| Crystal | Space group | System | Theory | Result | expt. |
|---|---|---|---|---|---|
| triclinic CoBi₂O₆ (cobalt bismuth oxide) | P1 | - | PBE+U | unit-cell parameter a 5.061 Å; cell length b 8.936 Å; lattice parameter c 8.949 Å | - |
| ZrTa2NbN4 | Cmmm | at 1.5 GPa | r2SCAN | unit-cell parameter a 6.259 Å; cell length b 8.871 Å; lattice parameter c 3.153 Å; ρ 11.42 g/cm^3; ⟨dNN⟩ 2.213 Å; smallest first-neighbour distance of nitrogen 2.204 Å | - |
| orthorhombic In₆P₅As | C222 | - | PBE | unit-cell parameter a 5.997 Å; cell length b 17.98 Å; lattice parameter c 5.997 Å; ρ 4.718 g/cm^3; ⟨dNN⟩ 2.589 Å; smallest first-neighbour distance of indium 2.582 Å | - |
| rhombohedral Sb₂SeTe₂ | R3m | +0.5% axial strain in the [11̄00] direction | PBE+D3(BJ) | unit-cell parameter a 4.208 Å; lattice parameter c 29.04 Å; ρ 6.484 g/cm^3; ⟨dNN⟩ 2.954 Å; smallest first-neighbour distance of tellurium 2.985 Å; maximum first-shell bond length around tellurium 3.177 Å | - |
| Nd2CuO4-type La₂PdO₄ | - | at 4 gigapascals | r2SCAN | unit-cell parameter a 4.038 Å; lattice parameter c 12.38 Å; ρ 7.373 g/cm^3; ⟨dNN⟩ 2.219 Å; smallest first-neighbour distance of lanthanum 2.368 Å; maximum first-shell bond length around lanthanum 2.368 Å | La2PdO4 (I4/mmm) at ambient pressure: a = 4.055, c = 12.62 Å (diffraction), density = 7.177 g/cm³ (powder, X-ray) |
| Sn2PtS5Se | Cm | +2% biaxial strain in the (100) plane | PBE+D3(BJ) | unit-cell parameter a 18.79 Å; cell length b 3.751 Å; lattice parameter c 5.657 Å; ρ 5.595 g/cm^3; ⟨dNN⟩ 2.475 Å; smallest first-neighbour distance of sulfur 2.388 Å | - |
| trigonal ordered CuIn₀.₅Al₀.₅O₂ | P3̄m1 | - | PBE | unit-cell parameter a 3.111 Å; lattice parameter c 11.67 Å; ρ 5.654 g/cm^3; ⟨dNN⟩ 1.920 Å; smallest first-neighbour distance of indium 2.156 Å; maximum first-shell bond length around indium 2.156 Å | - |
| monoclinic HfWO₄ (hafnium tungsten oxide) | P2₁ | +2.4% axial strain in the [100] direction | r2SCAN | unit-cell parameter a 5.151 Å; cell length b 4.969 Å; lattice parameter c 5.282 Å; ρ 10.74 g/cm^3; ⟨dNN⟩ 2.062 Å; smallest first-neighbour distance of tungsten 2.026 Å | - |
| Na5InSe2S2 | P21 | -1% uniaxial strain along [001] | PBEsol | unit-cell parameter a 6.829 Å; cell length b 9.155 Å; lattice parameter c 7.818 Å; ρ 3.070 g/cm^3; ⟨dNN⟩ 2.656 Å; smallest first-neighbour distance of sodium 2.706 Å | - |
| Zn2SSe | P3m1 | - | PBE | unit-cell parameter a 3.946 Å; lattice parameter c 6.480 Å; ρ 4.596 g/cm^3; ⟨dNN⟩ 2.390 Å; smallest first-neighbour distance of selenium 2.450 Å; maximum first-shell bond length around selenium 2.487 Å | - |
| Te-I | - | - | PBE | unit-cell parameter a 4.490 Å; lattice parameter c 5.949 Å; ρ 6.120 g/cm^3; ⟨dNN⟩ 2.885 Å | a = 4.457, c = 5.926 Å (hexagonal A8), density = 6.24 g/cm³ (hexagonal (trigonal symmetry), 298 K) |
| monoclinic ordered Ga₁.₅Al₁.₅N₂As | Cm | - | PBE | unit-cell parameter a 17.94 Å; cell length b 3.428 Å; lattice parameter c 5.691 Å; ρ 4.707 g/cm^3; ⟨dNN⟩ 2.049 Å; β angle of the conventional unit cell 90.42 deg | - |
| baddeleyite-type TaNO | - | -2.4% axial strain in the [001] direction | PBE | unit-cell parameter a 5.023 Å; cell length b 5.098 Å; lattice parameter c 5.096 Å; ρ 10.89 g/cm^3; ⟨dNN⟩ 2.038 Å; smallest first-neighbour distance of nitrogen 2.061 Å | TaNO (baddeleyite (monoclinic), P21/c): a = 4.967, b = 5.035, c = 5.183 Å (300 K, powder XRD, on the paper's own axes) |
| hexagonal Zn₂FeGaO₅ (zinc iron gallium oxide) | P6₃/mmc | - | PBE+U | unit-cell parameter a 3.257 Å; lattice parameter c 22.80 Å | - |
| orthorhombic ordered Mg₀.₅Zn₀.₅F₂ | Cmmm | -0.8% axial strain in the [010] direction | LDA | unit-cell parameter a 6.473 Å; cell length b 6.454 Å; lattice parameter c 3.059 Å; ρ 4.306 g/cm^3; ⟨dNN⟩ 1.959 Å; smallest first-neighbour distance of magnesium 1.939 Å | - |
| WMo2N3 | C2/m | -1.2% uniaxial strain along [001] | PBEsol | unit-cell parameter a 14.77 Å; cell length b 2.835 Å; lattice parameter c 5.608 Å; ρ 11.82 g/cm^3; ⟨dNN⟩ 2.148 Å; smallest first-neighbour distance of tungsten 2.140 Å | - |
| CuAgCr2Ti2S8 | Imm2 | +3% uniaxial strain along [100] | r2SCAN | unit-cell parameter a 7.301 Å; cell length b 7.168 Å; lattice parameter c 9.926 Å; ρ 4.013 g/cm^3; ⟨dNN⟩ 2.364 Å; smallest first-neighbour distance of silver 2.422 Å | - |
| orthorhombic CoVO₄ (cobalt vanadium oxide) | Cmmm | -1% (100) biaxial strain | PBE | unit-cell parameter a 6.259 Å; cell length b 6.256 Å; lattice parameter c 2.810 Å; ρ 5.248 g/cm^3; ⟨dNN⟩ 1.873 Å; smallest first-neighbour distance of oxygen 1.869 Å | - |
| rhombohedral ordered Ga₀.₅Al₀.₅As₀.₅Sb₀.₅ | R3m | at 3 gigapascals | PBE | unit-cell parameter a 4.155 Å; lattice parameter c 20.43 Å; ρ 4.785 g/cm^3; ⟨dNN⟩ 2.508 Å; smallest first-neighbour distance of aluminum 2.506 Å; maximum first-shell bond length around aluminum 2.646 Å | - |
| alumotantite (AlTaO₄) | - | - | PBEsol | unit-cell parameter a 4.472 Å; cell length b 11.29 Å; lattice parameter c 4.763 Å; ρ 7.510 g/cm^3; ⟨dNN⟩ 1.890 Å; smallest first-neighbour distance of aluminum 1.878 Å | a = 4.473, b = 11.308, c = 4.775 Å (diffraction, on the paper's own axes), density = 7.47 g/cm³ (alumotantite) |
| tetragonal Zr-Ga compound ZrGa₈ | I4/mmm | - | PBE | unit-cell parameter a 9.139 Å; lattice parameter c 3.942 Å; ρ 6.548 g/cm^3; ⟨dNN⟩ 2.900 Å | - |
| Hf2SSe3 | P-3m1 | P-3m1 order with 25% unlike pairs | PBE+D3(BJ) | unit-cell parameter a 3.688 Å; lattice parameter c 23.96 Å; ρ 7.366 g/cm^3; ⟨dNN⟩ 2.626 Å | - |
| tetragonal Er-Co-Ga-Sn compound Er₄Co₃Ga₈Sn₈ | P4/mmm | - | PBE | unit-cell parameter a 6.258 Å; lattice parameter c 12.05 Å | - |
| orthorhombic Ti₂NbVO₈ (titanium niobium vanadium oxide) | Pmmm | -0.5% (001) biaxial strain | PBE | unit-cell parameter a 2.962 Å; cell length b 6.573 Å; lattice parameter c 6.661 Å; ρ 4.706 g/cm^3; ⟨dNN⟩ 1.974 Å; smallest first-neighbour distance of niobium 1.998 Å | - |